Compound  Space group  System  Functional  Result  measured
CdCl2  R-3m  -  GW (G0W0 from PBE)  computed bandgap energy 5.4 eV  band gap = 6.4 eV (single crystal, near-normal-incidence reflectance)
NbSi6Ta2  C222  ε_biax = +1.5% in the (001) plane  CHGNet 0.3.0 (machine-learned potential)  V/N 15 Å^3/atom  -
GaN  -  -  GW (G0W0 from PBE)  computed bandgap energy 3.1 eV  band gap = 3.44 eV (hexagonal, 298 K)
S2Zr  P-3m1  ε_biax = -0.75% in the (0001) plane  PBE+D3(BJ)  strain perpendicular to the (0001) plane 0.290 %  -